Simulation summary

With optB88-vdW, we obtain for fcc metallic rhodium an elastic constant C44 of 176.0 GPa, a Poisson's ratio (Hill average) of 0.257, a longitudinal speed of sound in a polycrystal of 6.093 km/s, a transverse speed of sound in a polycrystal of 3.485 km/s and an elastic Debye temperature of 475.7 K. In the lab, it shows a C44 of 184 GPa (single crystal), a Poisson's ratio of 0.26 (fcc, 298 K, annealed), a longitudinal speed of sound of 6190 m/s, a transverse speed of sound of 3470 m/s and a Debye temperature of 512 K (compiled low-temperature limit). With GGA-PBE, we obtain for MgZn4S3Se2 (space group R3m) a formation energy of -0.87 eV/atom.